BEEF-vdW run on MoCo3SiGe3 (P1), P = 2.5 GPa finished: average volume per atom = 13.0 Å3/atom
LDA run on intermetallic FeMn2Ni (P2/m) (remark: doubtful) finished: average volume per atom = 10.1 Å3/atom
r2SCAN run on Pb4SSeTe2 (Imma), Imma order with 46% unlike pairs finished: average volume per atom = 31.3 Å3/atom
r²SCAN+rVV10 run on yttrium tin silicide Y2Sn3Si2 (C2/m) finished: average volume per atom = 23.1 Å3/atom
PBEsol run on intermetallic Pt2Cu3Ga2 (R3m), uniaxially strained by +1.5% along [0001] finished: average volume per atom = 13.7 Å3/atom
LDA run on intermetallic Hf3Mn2Ag (P4/mmm), P = 15 GPa finished: average volume per atom = 14.8 Å3/atom
rVV10 run on C31H16Br2N9 (P-1) finished: average volume per atom = 11.9 Å3/atom; vs measured: volume 12.22 Å³/atom (293 K, diffraction)
PBEsol run on Cd2GeSiAs4 (I-42m) finished: average volume per atom = 24.5 Å3/atom
HSE06 run on lead bismuth iodide Pb2BiI (R-3m) finished: average volume per atom = 37.4 Å3/atom
LDA run on zinc aluminum selenide ZnAl2Se4 (R-3m) finished: average volume per atom = 22.8 Å3/atom; vs measured: ZnAl2Se4 (I-4): volume 23.58 Å³/atom (diffraction)
PET-OMat-S (machine-learned potential) run on barium iridium oxide Ba2IrO4 (I4/mmm) finished: average volume per atom = 15.9 Å3/atom
PBEsol run on Ag2In2STe3 (C2), P = 6 GPa finished: average volume per atom = 26.3 Å3/atom
PET-OMat-S (machine-learned potential) run on magnesium niobium nitride Mg3NbN3 (Cmcm) finished: average volume per atom = 13.3 Å3/atom
PET-OMat-S (machine-learned potential) run on intermetallic MnCo2Ga3 (P4/mmm) finished: average volume per atom = 12.5 Å3/atom
N12 run on intermetallic Pd6CuAu (P2/m) finished: average volume per atom = 14.8 Å3/atom
PBEsol run on hafnium vanadium tantalum carbide HfV2Ta6C6 (Immm), ε_biax = -2.4% in the (010) plane finished: average volume per atom = 12.0 Å3/atom
r2SCAN run on gold indium antimonide Au4InSb3 (Cmmm), ε_biax = -0.75% in the (010) plane finished: average volume per atom = 22.8 Å3/atom
N12 run on TlHF2 (R-3m) finished: average volume per atom = 19.6 Å3/atom
EAM (force field) run on intermetallic PtAuAg2 (R-3m), uniaxially strained by +1.2% along [0001] finished: average volume per atom = 16.2 Å3/atom
SevenNet-0 (machine-learned potential) run on intermetallic TaNi7 (Fm-3m) finished: average volume per atom = 11.7 Å3/atom
SevenNet-l3i5 (machine-learned potential) run on PbCu3Te2Se2 (Fmm2) finished: average volume per atom = 26.2 Å3/atom
rVV10 run on C11H15CuCl2N2O2 (P1) (remark: doubtful: the cell isn't fully relaxed) finished: average volume per atom = 9.7 Å3/atom
r2SCAN run on La6Mn2InGaS14 (P3), ferromagnetic finished: average volume per atom = 23.6 Å3/atom
r2SCAN run on Y2VAsO8 (I-4) finished: average volume per atom = 11.8 Å3/atom
PBEsol run on Cu2ZnGeS4 (Aem2) finished: average volume per atom = 18.2 Å3/atom
PBEsol run on NbWCu2Rh2 (Imm2) finished: average volume per atom = 13.9 Å3/atom
PET-MAD-S 1.6 (machine-learned potential) run on palladium silver copper sulfide PdAgCuS4 (Imma) finished: average volume per atom = 18.6 Å3/atom
r2SCAN run on strontium nickel germanide SrNiGe2 (Cmcm) finished: average volume per atom = 19.7 Å3/atom
PET-MAD-S 1.6 (machine-learned potential) run on ScSiGeTaO8 (I-4m2), ε_biax = +2.4% in the (001) plane finished: average volume per atom = 11.2 Å3/atom
PBEsol run on Zr2Fe3Ni (R-3m) (remark: not the ground state) finished: average volume per atom = 13.5 Å3/atom
PBEsol run on manganese selenide Mn3Se4 (Fd-3m) (remark: not the ground state) finished: average volume per atom = 19.1 Å3/atom
r2SCAN run on PbHfSe3 (Pm-3m) finished: average volume per atom = 27.6 Å3/atom